{"formula": "RaHfS3", "sg": "Pm-3m", "xc": "HSE", "calculated smallest direct band-gap energy E_g,dir [eV]": 1.87}
{"formula": "maricite-type AgMgVO₄", "xc": "r²SCAN", "calculated smallest direct band-gap energy E_g,dir [eV]": 2.74}
{"formula": "BiTeI", "sg": "P3m1", "measured": "BiTeI (P-3m1): band gap = 0.38 eV", "xc": "HSE", "calculated smallest direct band-gap energy E_g,dir [eV]": 1.76}
{"formula": "NdOS", "sg": "Cmce", "xc": "r²SCAN", "remark": "4f levels left out", "calculated smallest direct band-gap energy E_g,dir [eV]": 2.36}
{"formula": "Bi₂ZrO₄Cl₂", "sg": "I4/mmm", "xc": "HSE", "calculated smallest direct band-gap energy E_g,dir [eV]": 4.25}
{"formula": "KYTiO₄", "sg": "P4̄2₁m", "xc": "HSE", "calculated smallest direct band-gap energy E_g,dir [eV]": 4.16}
{"formula": "Ag₂CrO₄", "sg": "Fddd", "xc": "HSE", "calculated smallest direct band-gap energy E_g,dir [eV]": 1.56}
{"formula": "PbSiTeO₆", "sg": "P312", "xc": "HSE", "calculated smallest direct band-gap energy E_g,dir [eV]": 4.00}
{"formula": "Ra2TeSe", "sg": "R-3m", "xc": "HSE", "calculated smallest direct band-gap energy E_g,dir [eV]": 2.86}
{"formula": "spinel HgIn₂S₄", "measured": "smallest direct gap = 1.75 eV (optical reflection)", "xc": "HSE", "calculated smallest direct band-gap energy E_g,dir [eV]": 1.78}
{"formula": "TlGeCl₇", "sg": "P3̄", "xc": "HSE", "calculated smallest direct band-gap energy E_g,dir [eV]": 3.71}
{"formula": "LiBiO₂", "sg": "C2/c", "xc": "HSE", "calculated smallest direct band-gap energy E_g,dir [eV]": 3.46}